r2SCAN shifted to the HSE06 gap predicts that Sr3La4O9 (R3) has a refractive index at long wavelengths of 1.89, an electronic permittivity of 3.59, a refractive index at 589 nm of 1.93, a birefringence at long wavelengths of 0.016, a birefringence at 589 nm of 0.017 and a Abbe number of 36.
r2SCAN+U gives LiNiGeO4 (Imma) a field gradient Vzz (Li) of 0.067 ×10²¹ V/m², a field gradient's asymmetry (Li) of 0.12, a quadrupole coupling size (Li) of 0.065 MHz, a highest NQR line (Li) of 0.033 MHz, a field gradient Vzz (Ni) of -5.54 ×10²¹ V/m² and a field gradient's asymmetry (Ni) of 0.23.
r²SCAN gives Sr2BeHfS5 (Cmc21) a mean electron effective mass of 0.52 m_e.
r²SCAN predicts that Ag₂AuBi (P4/mmm, tetragonal) has a mean Bader charge (Ag) of 0.06 e, a mean Bader charge (Au) of -0.48 e and a mean Bader charge (Bi) of 0.35 e.
r2SCAN+rVV10 gives CaZnAsBr (R3̄m, rhombohedral) a calculated least direct gap of 1.25 eV.
r²SCAN predicts that Ti₂CrCo (Fm3̄m, cubic) has a permittivity at 633 nm (ε1) of -4.0 and a permittivity at 633 nm (ε2) of 19.
r2SCAN+rVV10 shifted to the HSE06 gap predicts that La2Hf2O5Te2 (I4/mmm) has a calculated onset above band gap of 0.15 eV, an onset of direct absorption at 10 per μm of 3.43 eV, a direct absorption at 589 nm of 0.018 per μm and an efficiency of an ideal solar cell 0.5 μm thick by direct absorption of 17.1 %.
r²SCAN gives Ca₈PdZn₂ (C2/m, monoclinic) a formation energy of -0.19 eV/atom.
r²SCAN gives Au3InSn2 (I4/mmm) a resistivity times mean free path along worst axis of 8.27 ×10⁻¹⁶ Ω m².
r²SCAN gives Hf₂NiPtCu₂Al₂ (P4̄m2, tetragonal) a wavelength (dip in reflectance) of 520 nm and a reflectance (dip in reflectance) of 39 %.
r²SCAN predicts that LiRu3O8 (P21/c) has a Neel temperature of 583 K, a mean field temperature of 887 K, a Curie Weiss temperature of -899 K, a magnon bandwidth of 260 meV, a fastest magnon speed of 83 km/s and a slowest magnon speed of 56 km/s.
r²SCAN predicts that HfCoNiGa (F4̄3m, cubic) has an interband ε2 (0.5 eV) of 8.0, an interband ε2 (0.75 eV) of 7.3, an interband ε2 (1 eV) of 12, an interband ε2 (1.25 eV) of 15, an interband ε2 (1.5 eV) of 16 and an interband ε2 (2 eV) of 32.
As measured, LiNiPO4 (Pnma) has a refractive index of 1.713 (single crystal, at 632.8 nm, greatest principal value, Brewster angle) and a refractive index of 1.698 (single crystal, at 632.8 nm, least principal value, Brewster angle). r2SCAN+U shifted to the HSE06 gap predicts that LiNiPO₄ (Pnma, orthorhombic) has a refractive index at 589 nm (along a) of 1.73, a refractive index at 589 nm (along b) of 1.71 and a refractive index at 589 nm (along c) of 1.74.
HSE gives Sr₃CrSb₂O₉ (P3̄m1, trigonal) a sizes of the largest moments within atomic spheres (Cr) of 2.63 μB.
r²SCAN gives HoCo₃Cu₂ (P6/mmm, hexagonal) a shear modulus of 58.2 GPa, a Young's modulus of 152 GPa, a Poisson ratio of 0.31, a density of 9.33 g/cm³, a hydrostatic bulk modulus of 131 GPa and a universal anisotropy index of 0.10.
r2SCAN+rVV10 gives KS₂ (I4̄2d, tetragonal) a volume of 27.8 Å³/atom.
r2SCAN+U+rVV10 predicts that CuS₂O₆F₂ (P1̄, triclinic) has a nearest neighbours (S–O) of 1.43 Å, a nearest neighbours (S–F) of 1.56 Å and a nearest neighbours (Cu–O) of 1.97 Å.
r2SCAN+rVV10 gives Na₂SrPaS₄ (I4̄m2, tetragonal) a mean electron effective mass of 0.81 m_e.
r2SCAN+rVV10 predicts that C₃₂H₂₂CuN₈O₄S₄ (P1, triclinic) has a mean spins with what they induce (Cu) of 1 μB.
r²SCAN predicts that CaYPdPt (F4̄3m, cubic) has a bulk modulus of 90 GPa.
r²SCAN gives CoRuRh2 (Pmmm) a nearest neighbours (Rh–Rh) of 2.58 Å and a nearest neighbours (Co–Ru) of 2.63 Å.
HSE gives In₂CrF₆ (C2/m, monoclinic) a calculated band gap of 0.00 eV.
r2SCAN+rVV10 gives C₆H₄AgNO₂ (P2₁/c, monoclinic) a field gradient Vzz (Ag) of -21.5 ×10²¹ V/m², a field gradient's asymmetry (Ag) of 0.35, a field gradient Vzz (N) of -6.05 ×10²¹ V/m², a field gradient's asymmetry (N) of 0.21, a quadrupole coupling size (N) of 2.99 MHz and a highest NQR line (N) of 2.40 MHz.
r²SCAN predicts that VCr2B6 (P6/mmm) has an electrons per atom (filled shells, V 3d) of 3.9, a band centre from the Fermi level (filled shells, V 3d) of -3.30 eV, an electrons per atom (filled shells, Cr 3d) of 5.0, a band centre from the Fermi level (filled shells, Cr 3d) of -3.12 eV, an electrons per atom (filled shells, B 2p) of 2.6 and a band centre from the Fermi level (filled shells, B 2p) of -6.20 eV.